When CsICl2 (R-3m) is measured, the volume is 35.27 Å³/atom (diffraction). Calculations on CsICl2 in R-3m with DFT (PBEsol) yield a cell volume per atom of 34.2 Å³ per atom.
Calculations on TaNbW4 in No. 216 with DFT (PBEsol) yield a density of states within about 0.2 eV of the Fermi energy of 1.035 states/eV per atom.
With HSE06@PBE, we obtain for LaSi2TaO8 in I-4m2 a calculated band-gap energy of 4.96 eV.
Calculations on Pb4C3Ge in No. 156 with rev-vdW-DF2 yield a cell volume per atom of 22.0 Å³ per atom.
When unstrained CsSnIBr2 (alloy, Pm-3m) is measured, the band gap is 1.65 eV (optical absorption onset). With B3LYP, we obtain for CsSnIBr2 in P4/mmm (+2% uniaxial strain along [110]) a calculated direct band gap of 1.563 eV.
Calculations on Ru2CoCu in Pmmm (+1.5% biaxial strain in the (001) plane) with DFT (PBEsol) (remark: doubtful) yield a density of states within about 0.2 eV of the Fermi energy of 1.377 states/eV per atom, a Fermi-surface average of vF of 2.951 10⁵ m/s, a strain energy per atom of 6.279 meV atom⁻¹ and a mean biaxial stress (tension positive) of 5.404 GPa.
Calculations on LaYGa2O6 in No. 123 (at p = 9 GPa) with PET-OMat-S (machine-learned potential) yield a cell volume per atom of 11.1 Å³ per atom.
With DFT-LDA, we obtain for Y2ScInN4 in No. 67 a me* of 0.28 m0.
Calculations on ilmenite MnCoO3 with DFT (PBE) yield an elastic modulus C44 of 26.62 GPa, a highest spin magnetic moment among all atomic sites of 2.339 Bohr magnetons, a VRH Poisson's ratio of 0.370, a speed of sound (longitudinal, polycrystalline) of 6.717 km s⁻¹, a transverse acoustic velocity vT in polycrystalline form of 3.052 km s⁻¹ and a Debye temperature (elastic) of 482.6 K.
With DFT (PBE), we obtain for HfVCrN3 in No. 156 (at p = 4.5 GPa) a spin polarisation near the Fermi level of -4.61 % and a highest spin magnetic moment among all atomic sites of 2.365 Bohr magnetons.
In the lab, SiC (3C, F-43m) shows a smallest direct gap of 6.0 eV (298 K). Calculations on 2H-silicon carbide (starting from the wurtzite structure) with HSE06 hybrid DFT yield a calculated direct band gap of 5.083 eV.
Calculations on SnPtSe4 in No. 164 (under biaxial strain of -0.75% in the (0001) plane) with rVV10 yield a density of states within about 0.2 eV of the Fermi energy of 0.170 states/eV per atom, a strain energy per atom of 1.025 meV atom⁻¹ and a mean biaxial stress (tension positive) of -0.915 GPa.
With r²SCAN+D3(BJ), we obtain for WSSe in R3m a calculated density of 8.520 g cm⁻³, an avg. NN distance rNN of 2.449 Å, a unit cell dimension a of 3.235 Å, a c of 19.02 Å and a mean distance between the tungsten site and the 6 closest atoms of 2.468 Å.
With DFT (PBE), we obtain for thallium lead iodide in No. 221 a bulk modulus B0 of 16 GPa.
With DFT (PBEsol), we obtain for Cu2NiSn in Amm2 (+2.4% uniaxial strain along [010], other dimensions held) an avg. NN distance rNN of 2.575 Å, a distance from copper to the closest atom in its first coordination shell of 2.516 Å and a longest center-to-vertex distance in the Cu coordination polyhedron of 3.033 Å.
With DFT (PBEsol), we obtain for CdZnSi2O6 in R3 (-3% uniaxial strain along [1-100]) a c of 14.60 Å, a calculated density of 5.674 g cm⁻³, an avg. NN distance rNN of 1.825 Å, a distance from zinc to the closest atom in its first coordination shell of 1.950 Å, a longest center-to-vertex distance in the Zn coordination polyhedron of 1.975 Å and a mean strain normal to the load axis of 0.971 %.
With r2SCAN meta-GGA, we obtain for LiHgC12 in P6/mmm a density of states within about 0.4 eV of the Fermi energy of 0.125 states/eV per atom.
Calculations on Sr2ZrRuO6 in No. 87 (+2% axial strain in the [001] direction) with DFT (PBE) yield a cell volume per atom of 13.4 Å³ per atom.
Calculations on CoAg in No. 187 with LAK (remark: doubtful: it includes the strain energy of another functional's geometry) yield a formation energy of 0.50 eV atom⁻¹.
With DFT (PBEsol), we obtain for CoNiO3 in No. 148 (ε_biax = -4.5% in the (0001) plane, all other strains zero) an avg. NN distance rNN of 1.810 Å, a distance from oxygen to the closest atom in its first coordination shell of 1.802 Å and a longest center-to-vertex distance in the O coordination polyhedron of 1.929 Å.
With HSE06@PBE, we obtain for GeSi2N4 in Imma (+3.38% shear strain between [010] and [001]) a calculated direct band gap of 3.053 eV.
Calculations on Ru4Ge3Sn in R3 (+1.6% biaxial strain in the (0001) plane) with vdW-DF-cx yield a cell volume per atom of 15.5 Å³ per atom.
As measured, InPS4 (I-4) has a C11 of 43.8 GPa (Brillouin scattering), a C12 of 8.9 GPa (Brillouin scattering) and a C13 of 23.8 GPa (Brillouin scattering). With DFT-LDA, we obtain for InPS4 in No. 82 a modulus of rigidity (Hill average) of 14.32 GPa, a Young's modulus (Voigt–Reuss–Hill average) of 36.59 GPa, an elastic modulus C11 of 44.25 GPa, an elastic modulus C12 of 10.09 GPa and an elastic modulus C13 of 25.69 GPa.
With SevenNet-0 (machine-learned potential), we obtain for HfZr2Ti2N5 in No. 139 (under biaxial strain of -2.4% in the (110) plane) a strain energy per atom of 27.60 meV atom⁻¹ and a mean biaxial stress (tension positive) of -17.58 GPa.
With DFT (PBE), we obtain for lanthanum yttrium oxide in No. 156 (-0.75% axial strain in the [1-100] direction) a unit cell dimension a of 3.801 Å, a c of 6.059 Å, a calculated density of 6.000 g cm⁻³, an avg. NN distance rNN of 2.330 Å, a distance from yttrium to the closest atom in its first coordination shell of 2.231 Å and a longest center-to-vertex distance in the Y coordination polyhedron of 2.247 Å.
Calculations on ZnSiPAs in P3m1 with DFT (PBEsol) yield a calculated density of 4.076 g cm⁻³, an avg. NN distance rNN of 2.284 Å, a unit cell dimension a of 3.843 Å, a c of 6.351 Å and a mean distance between the silicon site and the 4 closest atoms of 2.387 Å.
Calculations on SnGe2SiO8 in No. 35 with DFT (PBEsol) yield a me* of 0.25 m0.
Calculations on CeZr in No. 166 (under biaxial strain of +1% in the (0001) plane) with SevenNet-0 (machine-learned potential) yield a cell volume per atom of 25.2 Å³ per atom.
In experiments on LiTaO3 (R3c), the band gap is 4.7 eV. Calculations on lithium tantalate in No. 38 with HSE06 hybrid DFT yield a calculated band-gap energy of 4.17 eV.
With HSE06 hybrid DFT, we obtain for a 2D sheet of germanium disulfide (in-plane strain: +0.8%, biaxial) a calculated band-gap energy of 2.48 eV.
With PET-MAD-S 1.6 (machine-learned potential), we obtain for HfTaC2 in P4/mmm a bulk modulus B0 of 241 GPa.
Calculations on Pb2CoMgO4 in No. 123 with rVV10 yield a density of states within about 0.2 eV of the Fermi energy of 0.405 states/eV per atom, a spin polarisation near the Fermi level of -21.32 % and a highest spin magnetic moment among all atomic sites of 0.616 Bohr magnetons.